Calculated properties

At the DFT-PBE level, NaYBi (I4/mmm, #139) (-4.5% biaxial strain parallel to (001), zero out-of-plane strain) shows a density of states within about 0.2 eV of the Fermi level of 0.563 states/eV per atom, an energy relative to the unstrained cell of 45.89 meV/atom and a mean in-plane stress, positive in tension of -5.673 GPa.
At the MACE-MPA-0 (machine-learned potential) level, KLaHfBiO6 (F-43m, #216) shows an energy of formation of -2.49 eV per atom.
According to MACE-MPA-0 (machine-learned potential), SnSi4C (P3m1, #156) (remark: doubtful: it relaxed to a cell whose proportions differ from the given one's by over 8%) has an elastic constant C44 of 9.43 GPa, a Poisson's ratio (Hill average) of 0.414, a Vickers hardness (empirical estimate) of 1.723 GPa, a longitudinal speed of sound in a polycrystal of 4.612 km/s, a transverse speed of sound in a polycrystal of 1.768 km/s and an elastic Debye temperature of 226.0 K.
According to GLLB-SC, Hf3Si3N8 (P-6) has a mean electron mass of 0.45 electron masses.
According to GFN1-xTB (tight binding), ordered Hf0.25Zr0.75Se2 (P-3m1, #164) (+1.6% biaxial strain parallel to (0001), zero out-of-plane strain) (remark: doubtful: it relaxed to a cell whose proportions differ from the given one's by over 8%) has a lowest optical phonon at the zone centre (negative if imaginary) of 35.44 cm⁻¹.
According to DFT-HSE06, Pb10S9Se (C2/m) (+4.5% uniaxial strain along [001]) (remark: doubtful: the cell's symmetry or starting geometry may have kept it from a lower structure) has a calculated smallest direct gap of 0.879 eV.
At the PBE+U level, MgNi2O4 (I41/amd, #141) shows a volume of 10.3 Å³ per atom.
At the PET-OMAD-S+D3(BJ) (machine-learned potential) level, CdCl2 (P-4m2, #115) shows a volume of 26.5 Å³ per atom. In the lab, CdCl2 (R-3m) shows a volume of 24.94 Å³/atom (diffraction).
At the TPSS level, CsAu3O2 (P-3m1, #164) (-2.25% biaxial strain parallel to (10-10), zero out-of-plane strain) (remark: doubtful) shows a mean electron mass of 1.34 electron masses.
According to MACE-MPA-0 (machine-learned potential), YNdO3 (P3m1) has a volume of 14.8 Å³ per atom.
At the rev-vdW-DF2 level, BN (P-6m2, #187) (+0.75% [1-100]/[0001] shear strain) shows an energy relative to the unstrained cell of 0.009 meV/atom and a shear stress of 0.047 GPa.
At the DFT-PBEsol level, anatase-type ZrO2 (+1.5% equibiaxial strain in (001)) shows a volume of 14.4 Å³ per atom. Measurements on unstrained ZrO2 (P21/c) find a volume of 11.70 Å³/atom (diffraction).
According to DFT-r2SCAN, GeSc2Se2Te2 (I-4m2, #119) has a density of 5.135 g/cm³, a mean distance to the nearest neighbour of 2.797 Å, a lattice constant a of 5.670 Å, a lattice constant c of 11.58 Å and a mean distance from the Sc site to its 6 nearest neighbours of 2.824 Å.
At the DFT-PBEsol level, SnSi2C3 (I-4m2, #119) (-2.4% equibiaxial strain in (001)) shows an energy relative to the unstrained cell of 15.92 meV/atom and a mean in-plane stress, positive in tension of -9.005 GPa.
At the DFT-PBEsol level, Au2ZnHfS4 (I-42m, #121) shows an energy of formation of -0.58 eV per atom.
At the MACE-MPA-0 (machine-learned potential) level, In4Al2As3Sb3 (C2, #5) shows a volume of 30.4 Å³ per atom.
According to DFT-PBEsol, CoMn (R-3m, #166) (remark: doubtful) has a volume of 10.1 Å³ per atom.
According to PET-OMat-S (machine-learned potential), Hf4CN3 (Pm-3m, #221) has an energy of formation of -1.64 eV per atom.
At the optB88-vdW level, Sr3ZrOsO7 (I4mm, #107) (remark: doubtful) shows a largest spin moment on one atom of 0.066 μB.
At the DFT-PBE level, Ni (Fm-3m, #225) shows a bulk modulus of 198 GPa. Measurements on Ni (Fm-3m) find a bulk modulus of 177.3 GPa (293 K, unmagnetised, soft).
According to DFT-PBEsol, a freestanding sheet of BiInSe3 has a lattice constant a of 4.030 Å, a mean distance to the nearest neighbour of 2.781 Å and a height between the outermost atoms of 6.645 Å.
At the LAK level, Al4PAs3 (Pmm2) shows a mean electron mass of 0.33 electron masses.
At the DFT-PBEsol level, PbCdH4 (P4/mmm, #123) shows an energy of formation of 0.38 eV per atom.
According to optB88-vdW, Mg5Zn2O7 (R-3m, #166) (uniaxial [11-20] strain of -2.25%, laterally clamped) has a mean electron mass of 0.35 electron masses.